DFT results

According to DFT-r2SCAN, C2NbTaV [R3m, rhombohedral] (+2.25% uniaxial strain parallel to [0001]) has an average lateral strain of -0.593 %.
According to MACE-MPA-0 (machine-learned potential), O6PbSrTi2 [Pmm2, orthorhombic] has a V/N of 12.9 Å³ per atom.
At the DFT (LDA) level, MgCoO2 [Cm] shows a max. atomic spin moment ms of 2.133 μB.
At the DFT-PBEsol level, AlLaS3 [I-4m2, tetragonal] (keeping the LaAlSe3 lattice) shows an elastic constant C33 of 72.19 GPa, a Poisson's ratio νH in the Hill approximation of 0.254, a polycrystalline longitudinal elastic wave velocity vl of 4.729 km s⁻¹, a transverse elastic wave velocity in the polycrystal of 2.714 km s⁻¹ and a Debye temperature (elastic) of 291.9 K.
According to PBE+D3(BJ), Ge3N4O2Si [P1, triclinic] (-1.6% uniaxial strain parallel to [010]) has an electron effective mass m* of 0.39 m0.
According to SCAN, O4TaTi [P-421m, tetragonal] (ε_biax = -0.75% in the (001) plane) has a max. atomic spin moment ms of 0.824 μB.
At the WC level, C4NbZr3 [R-3m, rhombohedral] (ε_biax = +1% in the (0001) plane) shows an electronic DOS in a window of about ±0.2 eV centered on the Fermi energy of 0.278 states/eV per atom.
According to EAM (force field), CoFe2Ni2 [R-3m, rhombohedral] has an elastic constant C44 of 47.63 GPa.
According to PET-OMat-S (machine-learned potential), AgInTi2 [P4mm, tetragonal] (-1% uniaxial strain parallel to [100]) has a lowest q = 0 optical phonon frequency ν_opt (minus sign if imaginary) of 109.2 1/cm.
At the r2SCAN+rVV10 level, AsBGaSb [R3m, rhombohedral] shows a V/N of 19.7 Å³ per atom.
At the DFT-PBE level, MgCuO2 [Cm] shows an average of the 4 shortest interatomic distances from the Cu site of 1.995 Å.
At the MACE-MPA-0 (machine-learned potential) level, Pt [Fm-3m] shows a V/N of 15.7 Å³ per atom. When it is measured, the volume is 15.09 Å³/atom (diffraction).
According to DFT-PBE, Si4TiZr [F222, orthorhombic] (+0.8% uniaxial strain parallel to [010]) has a calculated E_gap of 0.00 eV.
According to SevenNet-l3i5 (machine-learned potential), AlGaP2 [Cm, monoclinic] (+1.2% uniaxial strain parallel to [010]) has a strain energy of 1.017 meV per atom and a uniaxial stress (+ tensile, − compressive) of 1.305 GPa.
According to PBE+U, CoGd3Ti [C2/m, monoclinic] has a unit-cell parameter a of 14.02 Å, a lattice constant b of 3.708 Å, a length of lattice vector c of 10.46 Å and a conventional unit cell angle β of 111.2 °.
At the MACE-MPA-0 (machine-learned potential) level, Au2Cu3NiSn2 [Pm, monoclinic] shows a lowest q = 0 optical phonon frequency ν_opt (minus sign if imaginary) of 36.52 1/cm.
According to DFT-PBEsol, hexagonal gallium phosphide (remark: without LO-TO splitting) has a maximum zone-center phonon frequency (no LO-TO splitting) of 367 1/cm. Experiment gives GaP (F-43m) a highest zone-centre phonon of 366 cm⁻¹ (300 K, infrared reflectivity).
At the HSE06@PBE level, AlAs3In2 [Imm2, orthorhombic] (keeping the In2AlP3 lattice) shows a calculated E_gap of 1.74 eV.
At the DFT-r2SCAN level, titanium orthosilicate (TiSiO4) [P2, monoclinic] shows a shortest center-to-vertex distance in the O coordination polyhedron of 1.616 Å and a first-shell O bond distance (max.) of 1.818 Å.
At the PET-OMAD-S (machine-learned potential) level, AgAlMo2O8 [P-3m1] (at 1.5 GPa) shows a V/N of 13.7 Å³ per atom.
According to DFT-PBE, a sheet of Ga2SSe (remark: doubtful) has a VBM depth below vacuum of 6.13 eV.
According to rev-vdW-DF2, AsBi2Te3 [P-3m1, trigonal] has a formation energy per atom of 0.00 eV per atom.
According to RPBE, Si3GeSn2 [Imm2] (-1% biaxial strain in the (001) plane) (remark: doubtful) has an electronic DOS in a window of about ±0.2 eV centered on the Fermi energy of 0.068 states/eV per atom.
At the LAK level, BrILi2 [P4/mmm, tetragonal] (remark: doubtful; without LO-TO splitting) shows a maximum zone-center phonon frequency (no LO-TO splitting) of 245 1/cm.
At the DFT-PBEsol level, B2FeNi [Amm2, orthorhombic] (+1% biaxial strain in (001), no Poisson relaxation) shows an electronic DOS in a window of about ±0.2 eV centered on the Fermi energy of 0.455 states/eV per atom, an average Fermi velocity of 3.024 10⁵ m/s, a spin polarization near the Fermi level of 6.61 %, a max. atomic spin moment ms of 1.003 μB and an average in-plane stress (tensile positive) of 6.289 GPa.
According to DFT-r2SCAN, Ti2NbVN4 [C2/m] (+0.8% biaxial strain in the (100) plane) has a first-shell Nb bond distance (max.) of 2.172 Å and a perpendicular strain ε⊥ along the (100) normal of -0.649 %.
According to DFT-PBEsol, In2Ga2PAs3 [Cm] has a unit-cell parameter a of 13.72 Å, a lattice constant b of 4.111 Å, a length of lattice vector c of 7.123 Å, a calculated density of 5.243 g/cc, a mean NN distance of 2.477 Å and a conventional unit cell angle β of 99.96 °.
At the HSEsol level, BrMn2N [R-3m, rhombohedral] (remark: not the ground state) shows a max. atomic spin moment ms of 3.843 μB.
According to DFT-r2SCAN, B2 AgZn (ε_biax = -2% in the (001) plane) (remark: doubtful) has a strain energy of 4.602 meV per atom.
According to PBE+U, MgTiCrO5 [P-1] has a net magnetic moment μ of 0.25 μB/atom.
According to DFT-r2SCAN, BeS2Zn [R3m, rhombohedral] (ε_biax = +3% in the (0001) plane) has a lowest q = 0 optical phonon frequency ν_opt (minus sign if imaginary) of 116.1 1/cm, an average high-frequency dielectric constant of 5.145, an orientationally averaged refractive index in the long-wavelength limit of 2.268 and a birefringence Δn (ne − no) of -0.015.
According to DFT-HSE06, GaAl2PAs2 [Cm] has a calculated Eg^dir of 2.284 eV.